Calculated properties

monoclinic thallium potassium indium oxide (TlKIn2O2) [Cm, no. 8] by r2SCAN => lattice constant a 12.63 Å, lattice constant b 3.446 Å, lattice constant c 6.464 Å, density 6.184 g/cm³, mean distance to the nearest neighbour 2.414 Å, β of the conventional cell 105.3 °
orthorhombic Sn3Mg2Se2Te3 [Immm, no. 71], biaxial ε∥ = +1.5%, (001) plane by HSE06 => lattice constant a 4.273 Å, lattice constant b 6.287 Å, lattice constant c 21.19 Å, density 5.516 g/cm³, mean distance to the nearest neighbour 2.921 Å, shortest distance from Te to its first shell of neighbours 3.006 Å
KAuPSe3 [C2/m], +1.2% uniaxial strain along [100] by HSE06 => lattice constant a 12.65 Å, lattice constant b 7.357 Å, lattice constant c 8.181 Å, density 4.827 g/cm³, mean distance to the nearest neighbour 2.436 Å, shortest distance from Se to its first shell of neighbours 2.134 Å [measured: KAuPSe3 (C2/m): a = 12.289, b = 7.21, c = 8.107 Å (single crystal, 298 K, single-crystal X-ray diffraction, on the paper's own axes)]
CaMg2Ir [Cmcm], +1% biaxial strain in the (001) plane by r2SCAN => lattice constant a 4.286 Å, lattice constant b 10.49 Å, lattice constant c 7.939 Å, density 5.228 g/cm³, mean distance to the nearest neighbour 2.785 Å, shortest distance from Ir to its first shell of neighbours 2.703 Å
CsHgTlCl6 [P312] by HSE06 => lattice constant a 6.913 Å, lattice constant c 7.761 Å, density 3.880 g/cm³, mean distance to the nearest neighbour 2.715 Å, shortest distance from Hg to its first shell of neighbours 2.689 Å, longest distance from Hg to its first shell of neighbours 2.689 Å
monoclinic C4H6N6O3 [C2/c, no. 15], under an applied pressure of 3 GPa by HSE06+D3 => lattice constant a 12.33 Å, lattice constant b 8.832 Å, lattice constant c 6.509 Å, density 1.950 g/cm³, mean distance to the nearest neighbour 1.144 Å, shortest distance from C to its first shell of neighbours 1.288 Å [measured: C4H6N6O3 (C2/c): a = 12.844, b = 8.919, c = 6.988 Å (100 K, X-ray diffraction, on the paper's own axes)]
tetragonal Ta4Re intermetallic [I4/m, no. 87], under an applied pressure of 15 GPa by r2SCAN => lattice constant a 7.211 Å, lattice constant c 3.142 Å, density 18.50 g/cm³, mean distance to the nearest neighbour 2.721 Å, shortest distance from Ta to its first shell of neighbours 2.721 Å, longest distance from Ta to its first shell of neighbours 3.287 Å
monoclinic Mo5Ni2 intermetallic [C2/m, no. 12] by r2SCAN => lattice constant a 12.45 Å, lattice constant b 2.601 Å, lattice constant c 6.732 Å, density 9.901 g/cm³, mean distance to the nearest neighbour 2.590 Å, β of the conventional cell 113.2 °